Crystal & Symmetry & Case & Theory & Remark & Result & experimental value \\
\hline
anatase-type ZrO2 & I41/amd & -1.2% biaxial strain in the (110) plane & HSE06+BSE & - & electron–hole binding energy of the lowest direct excitonic state 0.508 eV; lowest bright exciton energy 5.197 eV; n at 589 nm including e–h interaction 2.152 & unstrained ZrO2 (phase not stated): refractive index 2.05 (at 525 nm, approximate, for 500-550 nm) \\
Ba$_2$SbH & P4/nmm, #129 & - & PET-MAD-S 1.6 (machine-learned potential) & - & wavenumber of the lowest-lying optical phonon at the Brillouin zone centre (negative if imaginary) 46.07 1/cm & - \\
BaRuPb$_2$O$_6$ & R$\bar{3}$, #148 & at the lattice parameters of CaRuPb$_2$O$_6$ & BLYP & - & density of states within about 0.2 eV of the Fermi energy 0.356 states/eV per atom; spin polarisation near the Fermi level 11.66 %; largest single-site spin moment (m$_{max}$) 1.046 Bohr magnetons & - \\
BaAgP & P$\bar{6}$m2, #187 & - & PET-OMAD-S (machine-learned potential) & - & G$_{VRH}$ 27.74 GPa; Hill Young's modulus E$_H$ 70.72 GPa; single-crystal elastic constant C11 108.2 GPa; single-crystal elastic constant C12 40.00 GPa; single-crystal elastic constant C13 27.36 GPa; single-crystal elastic constant C33 75.76 GPa & - \\
ordered CdS$_{0.8}$Te$_{0.2}$ & R3m, #160 & - & r²SCAN+D3(BJ) & doubtful: the gap is so narrow that the bands may be inverted & hole eff. mass (directional harmonic avg.) 0.268 m0 & - \\
MnFe2ZnN & P4/mmm & +1% biaxial strain in the (110) plane & PET-OMat-S (machine-learned potential) & - & average volume per atom 11 Å³/atom & - \\
Sr$_2$SCl$_2$ & R$\bar{3}$m, #166 & - & r²SCAN+D3(BJ) & - & m$_e$* 0.71 m0 & - \\
Cl4 K2 Rb1 Tl1 & P2/m & - & WC & - & m$_e$* 0.66 m0 & - \\
YZnNiSn2 & I-4m2 & - & SevenNet-0 (machine-learned potential) & - & formation energy from the elements -0.4 eV/atom & - \\
CsNdS$_2$ & P6$_3$/mmc, #194 & (0001) biaxial strain, ε = +1.5% & r2SCAN & - & computed VBM–CBM gap 1.4 eV & - \\
MoAlSi & P3$_2$12, #153 & - & N12 & - & computed VBM–CBM gap 0.0 eV & - \\
lanthanum yttrium oxide (LaYO$_3$) & P$\bar{3}$m1, #164 & under 7.5 GPa pressure & HSE06 & - & computed VBM–CBM gap 5.5 eV & - \\
Si$_4$C$_3$Ge & P$\bar{4}$3m, #215 & under 16 GPa pressure & TASK & - & density of states within about 0.2 eV of the Fermi energy 0.128 states/eV per atom & - \\
Al$_7$P$_4$SbAs$_2$ & P1, #1 & - & PBEsol & - & formation energy from the elements -0.5 eV/atom & - \\
AlB2-type BaGa2 & P6/mmm & - & LDA & - & density of states within about 0.4 eV of the Fermi energy 0.596 states/eV per atom & - \\
Hg$_6$S$_2$Te$_3$Se & P1, #1 & - & PET-MAD-S 1.6 (machine-learned potential) & - & formation energy from the elements -0.2 eV/atom & - \\
TiS2 & Pca21 & - & MACE-MPA-0 (machine-learned potential) & - & formation energy from the elements -1.1 eV/atom & TiS2 (hexagonal, P-3m1): formation enthalpy -1.406 eV/atom (298 K) \\
Ni$_2$AuSn & Cmcm, #63 & - & PBEsol & - & formation energy from the elements -0.1 eV/atom & - \\
NbVFe & Imma, #74 & - & revTPSS & - & computed VBM–CBM gap 0.0 eV & - \\
ordered Ge$_{0.6}$Si$_{0.4}$ & I4$_1$/amd, #141 & - & PBEsol & - & formation energy from the elements 0.0 eV/atom & - \\
SrNiGeZn$_2$ & Cmcm, #63 & - & r2SCAN & doubtful & density of states within about 0.2 eV of the Fermi energy 0.419 states/eV per atom & - \\
NaLaTe2 & R-3m & - & PBEsol & - & K$_0$ 29 GPa & - \\
BaZnAsF & P4/nmm & - & PET-OMAD-S (machine-learned potential) & without LO-TO splitting & highest optical phonon frequency at Γ 263 1/cm & - \\
Cd$_2$Mg$_3$ZnO$_6$ & P1, #1 & - & HSE06 & - & m$_e$* 0.30 m0 & - \\
L11 PtCu & R-3m & - & r2SCAN & - & ρ(300 K) 3 micro-ohm cm & - \\
Mg$_2$PN$_3$ & Cmc2$_1$, #36 & (100) in-plane biaxial strain of +2%, no out-of-plane cell relaxation & PBEsol & without LO-TO splitting & highest optical phonon frequency at Γ 957 1/cm & - \\
Ba2TlTaO6 & Fm-3m & - & SCAN+rVV10 & - & formation energy from the elements -2.7 eV/atom & - \\
Sn$_3$PbSe$_2$Te$_2$ & Fmm2, #42 & - & B3LYP & - & ΔE$_{mix}$ vs. Pmm2 Pb$_2$SeTe and Pmm2 Sn$_2$SeTe 0.284 meV/atom & - \\
EuGe2-type barium disilicide & - & - & HSE06 & - & average volume per atom 25 Å³/atom & volume 25.20 Å³/atom (diffraction) \\
Au2HgGeTe4 & I-42m & - & r2SCAN & without LO-TO splitting & highest optical phonon frequency at Γ 206 1/cm & - \\
MgZnO2 & P-4m2 & +2% biaxial strain in the (001) plane, other dimensions held & HSE06 & - & computed VBM–CBM gap 3.3 eV & Mg0.5Zn0.5O (alloy): band gap 4.5 eV (film, metastable solid solution) \\
hcp Ba & P63/mmc & started as Cmcm & r2SCAN & - & average volume per atom 66 Å³/atom & Ba (Im-3m): volume 63.44 Å³/atom (300 K, diffraction) \\